Simulation summary

[HSE] CaCoSb₂, (101)-cut slab, thickness t ≈ 8 Å (ordered-cell indices) (remark: doubtful): work function Φ = 4.51 eV
[GGA-PBEsol] Mg₃BN₃ (space group P4/mmm), Co on the B site (CoB), substitution level 1/8 (remark: doubtful): substitution energy E_sub = 3.08 eV
[GGA-PBEsol] Ca2Ga2O5 (space group Ima2), Pb substituting for Ga (6-fold site), 1 in 8: calculated highest occupied to lowest unoccupied eigenvalue gap = 0.000 eV
[r²SCAN] MgO (space group Fm-3m), Pd substituting for Mg, 1 in 27: net magnetic moment of the simulation cell (spin only) = 2 μB, maximum site-projected spin moment = 1.307 μB
[r²SCAN+rVV10] RhCoP (space group P4/nmm): calculated energy band gap = 0.00 eV
[HSE] Hg₂ZnSTe₂ (space group P3m1), (112̄0) face, thickness t = 4.4 Å: EA = 3.48 eV
[rev-vdW-DF2] MgPd₃In₃ (space group R3̄m), Ag on the In site (AgIn), substitution level 1/12 (remark: doubtful: it includes the strain energy of another functional's geometry): substitution energy E_sub = 0.28 eV
[GGA-PBEsol] Ga₈N₇P (space group Cm), neutral vacancy on the N sublattice (VN) (site 5 of 5), supercell size: 32 atoms, reference: pure elements: defect formation enthalpy ΔHf = 3.22 eV
[HSE] YRh₆Si₄ (space group P6̄m2): electronic density of states near the Fermi level (within about 0.4 eV) = 0.266 states/eV per atom
[GGA-PBEsol] CaLaAuZn (space group F4̄3m), (110) face, thickness t = 10.3 Å: work function Φ = 2.98 eV
[DFT-LDA] Zr₃NbBi, (001)-cut slab, ca. 11 Å thick, in the ordered crystal's own setting, outermost Bi sites occupied by Sb: electronic density of states near the Fermi level (within about 0.2 eV) = 1.305 states/eV per atom
[HSE] Ga₇As₅Sb₂ (space group R3m), Zn on the Ga site (ZnGa) (site 6 of 7), 14.3% Zn doping: calculated highest occupied to lowest unoccupied eigenvalue gap = 0.000 eV
[r²SCAN] CsCrVCl₆ (space group P312), (112̄0) face, thickness t = 6.2 Å: E_surf = 0.26 J m-2
[GGA-PBEsol] Sr2Pd3 (space group Cmce), (110) surface, 7.2 Å film: E_surf = 1.11 J m-2
[r²SCAN] Ruddlesden-Popper Ba₂SnO₄, Mo on the Sn site (MoSn), substitution level 1/5: a = 4.151 Å, lattice parameter c = 13.29 Å, average nearest-neighbor distance at the 6-coordinate dopant site = 2.048 Å, ΔV_atom/V_atom = -0.498 %
[PBEsol+D3] InBr₃ (space group C2/m): average volume per atom = 29.8 Å3/atom; vs lab value: volume = 30.33 Å³/atom (diffraction)